First-principles data

We ran TPSSh on Al3PAsSb (Cm, monoclinic) (+2.25% [010]/[001] shear strain) and found that its calculated band-gap energy is 1.2 eV.
We ran HSE06 on Ag2Ge (P-1, triclinic) and found that its calculated band-gap energy is 0.0 eV.
We ran HSE06 on V3Ru2Ir (C2/m) (on the lattice of V3Co2Ir) and found that its calculated band-gap energy is 0.0 eV.
We ran HISS on SrCa2Tl2As4 (C2/m, monoclinic) and found that its calculated band-gap energy is 0.7 eV.
We ran RS-DDH on Na3TeO3F3 (R3, rhombohedral) (pressure: 3 GPa) and found that its calculated band-gap energy is 7.0 eV.
When BaRh2Sn (R-3m, rhombohedral) (-1.5% [0001] uniaxial strain) is calculated with LDA, the calculated band-gap energy is 0.0 eV.
We ran HSE06 on RbBr (P6_3/mmc, hexagonal) and found that its calculated band-gap energy is 5.1 eV. As measured, RbBr (rocksalt, Fm-3m) has a band gap of 7.4 eV.
We ran HSE06 on hexagonal diamond Si (P6_3/mmc, hexagonal) ((11-20) in-plane biaxial strain of -1%) and found that its calculated band-gap energy is 0.7 eV. In experiments on unstrained Si (4-layer polytype, P63/mmc), the band gap is 1.2 eV (optical transmission).